DFT results

ZnSiN2 (R-3m) by vdW-DF2 -> mean atomic volume 9.5 Å³/atom
GaInSb2 (P3m1), -3% [11-20] uniaxial strain by PET-OMAD-S (machine-learned potential) -> mean atomic volume 31.1 Å³/atom
AlCu3 (Pmmn), biaxial ε_∥ = -0.5%, (010) plane by PET-OMat-S (machine-learned potential) -> mean atomic volume 12.3 Å³/atom
AlAs, biaxial ε_∥ = -4.5%, (110) plane by GGA-PBEsol -> mean atomic volume 21.6 Å³/atom; vs measured: unstrained AlAs (F-43m): volume 22.67 Å³/atom (diffraction)
InAgCs2Br6 (P4/mmm) by GGA-PBEsol -> mean atomic volume 32.9 Å³/atom
ZrHf5N6 (P2/m) by GGA-PBE -> mean atomic volume 11.7 Å³/atom
rock-salt CsCl (Fm-3m) by DFT-LDA -> mean atomic volume 38.4 Å³/atom; vs measured: volume 43.24 Å³/atom (diffraction)
InScS3 (Cm) by GGA-PBEsol -> mean atomic volume 21.5 Å³/atom
NiCo3Si8 (R-3m), 5 GPa by GGA-PBE -> mean atomic volume 12.5 Å³/atom
Ta2NaLaO7 (I-4m2) by r²SCAN -> mean atomic volume 14.7 Å³/atom
α-quartz SiO2 (P3221), -1% biaxial strain in the (0001) plane by non-SCC DFTB (tight binding) -> mean atomic volume 12.1 Å³/atom; vs measured: unstrained SiO2 (P3221): volume 12.58 Å³/atom (298 K, diffraction)
V2LaLiO7 (I-4m2), +2% [110] uniaxial strain by PBEsol+U -> mean atomic volume 11.7 Å³/atom
Zn2HgCd3Se6 (P3m1) by GGA-PBE -> mean atomic volume 27.7 Å³/atom
Ge5Si (Imm2) by LAK -> mean atomic volume 23.5 Å³/atom
BeK4P2 (R-3m) by PET-OMat-S (machine-learned potential) -> mean atomic volume 32.7 Å³/atom; vs measured: volume 32.36 Å³/atom (diffraction)
IrMo (P-3m1) by r²SCAN -> mean atomic volume 15.1 Å³/atom; vs measured: IrMo (Pmma): volume 14.64 Å³/atom (diffraction)